| Formula | Space group | System | experiment | Theory | Remark | Result |
|---|---|---|---|---|---|---|
| zirconium molybdenum nitride (ZrMoN2) | P-6m2 | (0001) biaxial strain, ε = +1.5% | - | DFT-PBEsol | - | cell length a 2.981 angstrom; c 5.775 angstrom; ρ 8.041 g/cm3; mean NN distance 2.204 angstrom; minimum distance from Mo to its nearest neighbors 2.160 angstrom; maximum first-shell Mo–neighbour separation r_max 2.160 angstrom |
| rocksalt ScN | - | - | ScN (Fm-3m): highest zone-centre phonon = 340.7 cm⁻¹ (film, spectroscopic ellipsometry) | PET-MAD-S 1.6 (machine-learned potential) | without LO-TO splitting | highest Γ-point phonon frequency 363 cm⁻¹ |
| MgCdCl4 | - | sheet | - | PW91 | - | electron affinity (EA) 3.92 eV |
| scandium bismuth ruthenium oxide (ScBi2RuO6) | R3 | - | - | PET-OMat-S (machine-learned potential) | - | C44 57.01 GPa; isotropic Poisson ratio (VRH) 0.327; polycrystalline longitudinal sound velocity 4.601 km/s; shear sound speed (polycrystalline) 2.333 km/s; elastic Debye temperature θ_D 327.6 K |
| cubic perovskite HfCaO3 | - | P = 3 GPa | - | DFT (LDA) | - | calculated band gap 3.49 eV |
| potassium lithium tantalum oxide (KLiTa2O6) | R3m | - | - | DFT-PBE | - | calculated smallest valence-to-conduction band gap at the same k-point 1.947 eV |
| FeCoPtNi intermetallic | Pmmm | (001) biaxial strain, ε = -1% | - | PET-OMat-S (machine-learned potential) | - | strain energy per atom 2.200 meV/atom; mean in-plane stress σ_∥ (positive = tensile) -2.901 GPa |
| hafnium titanium nitride (Hf2Ti3N5) | R-3m | (0001) biaxial strain, ε = -1% | - | DFT-PBEsol | - | density of states N(E) averaged over approximately E_F ± 0.2 eV 0.410 states/eV per atom |